Computed values

We ran GGA-PBEsol on rhombohedral GaAlAsSb (space group R3m, #160) (remark: without LO-TO splitting) and found that its highest Γ-point phonon frequency is 354 1/cm.

When CaMnRhP2 (space group I-4m2) (+1% uniaxial strain along [100]) is calculated with GGA-PBEsol, the minimum optical phonon frequency ω_min at the Γ point (imaginary modes negative) is 179.2 1/cm.

We ran optB86b-vdW on trigonal BiTl₄ (space group P3̄m1, #164) and found that its DOS within ~0.2 eV of E_F is 0.490 states/eV per atom.

When NiO (space group R-3m) (-3% uniaxial strain along [1-100], other dimensions held) is calculated with r2SCANh (remark: doubtful: the step to a band edge, which was taken from another method's bands, may not hold here), the computed electronic band gap is 3.98 eV. Experimentally, unstrained NiO (R-3m) has a band gap of 4.0 eV (powder, O K-edge x-ray emission and absorption).

We ran GGA-PBEsol on D019 WCo3 (space group P63/mmc) (-3% uniaxial strain along [0001], other dimensions held) and found that its DOS within ~0.2 eV of E_F is 0.853 states/eV per atom, its spin polarization near the Fermi level is -1.70 %, its largest atomic spin magnetic moment is 0.170 Bohr magnetons, its strain-induced change in total energy is 19.48 meV/atom and its axial stress under uniaxial loading (tensile positive) is -18.91 GPa.

We ran HSE06 hybrid DFT on monoclinic RhZr₂Ge (space group P2₁/m, #11) and found that its enthalpy of formation is -0.94 eV atom⁻¹.

We ran r2SCAN meta-GGA on trigonal Cd₂SiO₄ (space group P3̄m1, #164) (in the unit cell of Zn₂SiO₄) and found that its avg. NN distance r_NN is 1.743 Å and its Cd-site bond length averaged over the 6 nearest neighbours is 2.158 Å.

We ran GGA-PBEsol on trigonal Ga₂Ag₂LaSr (space group P3̄m1, #164) (+1.2% strain applied along the [112̄0] axis) (remark: without LO-TO splitting) and found that its highest Γ-point phonon frequency is 162 1/cm.

When monoclinic ZnCu₂SiSSe₃ (space group Cm, #8) ((001)-plane biaxial strain: +1.6%) is calculated with r2SCAN-L, the strain-induced change in total energy is 1.641 meV/atom and the mean in-plane stress (negative in compression) is 1.223 GPa.

We ran r2SCAN+D4 on orthorhombic ordered Cs₀.₂K₀.₈Cl (space group Immm, #71) and found that its minimum optical phonon frequency ω_min at the Γ point (imaginary modes negative) is 37.14 1/cm, its average high-frequency dielectric constant is 2.282 and its long-wavelength refractive index n_∞ averaged over polarisation directions is 1.511.

When hexagonal AlCuS₂ (space group P6₃/mmc, #194) (-1.2% strain applied along the [112̄0] axis) is calculated with GAM, the volume per atom is 18.9 A^3/atom. As measured, unstrained AlCuS2 (I-42d) has a volume of 18.38 Å³/atom (diffraction).

We ran rev-vdW-DF2 on orthorhombic ordered CGe₀.₅Si₂.₅ (space group Pmm2, #25) and found that its volume per atom is 15.4 A^3/atom.

When trigonal SnGe₄C₇ (space group P3m1, #156) is calculated with vdW-DF3-opt1, the DOS within ~0.4 eV of E_F is 0.173 states/eV per atom.

We ran r2SCAN meta-GGA on tetragonal GaAgZr₄ (space group I422, #97) and found that its a-axis length is 6.911 Å, its c-axis lattice parameter is 5.221 Å, its density is 7.224 g/cm3, its avg. NN distance r_NN is 2.825 Å and its average bond length from Ag to its 2 closest atoms is 2.611 Å.

When orthorhombic ordered Hf₀.₅Ti₀.₅C (space group Pmmn, #59) is calculated with GGA-PBEsol, the minimum optical phonon frequency ω_min at the Γ point (imaginary modes negative) is 151.6 1/cm, the EPC constant λ is 0.211 and the mean free path l_e of conduction electrons at 300 K is 18.54 nm.

We ran DFT-LDA on L12 Pd₃Ti and found that its enthalpy of formation is -0.70 eV atom⁻¹. As measured, Pd3Ti (P63/mmc) has a formation enthalpy of -0.6737 eV/atom (powder, direct synthesis calorimetry).

When trigonal Y₃AsTe₂ (space group P3̄m1, #164) ((0001)-plane biaxial strain: +0.75%) is calculated with LDA (VWN), the DOS within ~0.2 eV of E_F is 0.484 states/eV per atom.

When Be2Zn3S4Se (space group I-4m2) (+2.4% shear strain between [100] and [001]) is calculated with PET-OMat-S (machine-learned potential), the strain-induced change in total energy is 1.712 meV/atom and the τ_shear is 1.249 GPa.

When tetragonal NbTi₃CN₃ (space group P4/mmm, #123) (in the unit cell of Ti₃HfCN₃) is calculated with WC, the DOS within ~0.2 eV of E_F is 0.410 states/eV per atom.

When monoclinic BiScSe₃ (space group P2₁/m, #11) is calculated with r2SCAN50, the computed electronic band gap is 3.58 eV.

We ran rVV10 on hexagonal Hf₃WSe₈ (space group P6̄m2, #187) (in the unit cell of WHf₃S₈) (remark: without LO-TO splitting) and found that its highest Γ-point phonon frequency is 268 1/cm.

When La2AsTe (space group R-3m) (+1% biaxial strain in the (11-20) plane) is calculated with DFT-LDA, the DOS within ~0.2 eV of E_F is 0.389 states/eV per atom, the average Fermi velocity is 6.235 10⁵ m/s, the strain-induced change in total energy is 2.394 meV/atom and the mean in-plane stress (negative in compression) is 1.268 GPa.

When triclinic LuLa₃S₄TeSe (space group P1, #1) is calculated with r2SCAN meta-GGA, the electron effective mass m* is 0.65 m_0.

When orthorhombic Pt₃Rb₂Te₄ (space group Fmmm, #69) is calculated with HSE06 hybrid DFT, the computed electronic band gap is 1.45 eV.

We ran rev-vdW-DF2 on orthorhombic BiCa₂Sb₂ (space group Immm, #71) (remark: without LO-TO splitting) and found that its highest Γ-point phonon frequency is 180 1/cm.

When orthorhombic HgCa₂F₆ (space group Immm, #71) is calculated with GGA-PBEsol, the electron effective mass m* is 0.67 m_0.

When Cs2TaSBr5 (space group I4mm) is calculated with PET-OMat-S+D3(BJ) (machine-learned potential), the volume per atom is 34.0 A^3/atom.

We ran GGA-PBEsol on In (space group Cmcm) (remark: doubtful) and found that its average Fermi velocity is 13.44 10⁵ m/s.

We ran r2SCAN meta-GGA on B2 PdAl (space group Pm-3m) (+1.2% biaxial strain in the (001) plane) (remark: doubtful: the k-mesh, or the interpolation on it, may be too coarse) and found that its volume per atom is 14.3 A^3/atom.

We ran GGA-PBEsol on tetragonal AuLu₂O₂ (space group I4/mmm, #139) and found that its intrinsic resistivity at 300 K is 18.7 μΩ-cm.

When monoclinic Lu₂S₂O₆ClF (space group Pm, #6) is calculated with r2SCAN meta-GGA, the average bond length from Lu to its 6 closest atoms is 2.272 Å.

When NaKTl2Br4 (space group Cmmm) is calculated with GGA-PBEsol, the VRH shear modulus G is 8.08 GPa, the VRH-averaged elastic modulus E is 21.31 GPa, the ω_max(Γ) of the simulation cell is 129.1 1/cm, the NaTl₃Br₄–NaK₃Br₄ mixing energy (Cmmm endmembers as reference) is -3.180 meV/atom, the Poisson's ratio (Hill) is 0.318 and the speed of sound (longitudinal, polycrystalline) is 2.479 km s⁻¹.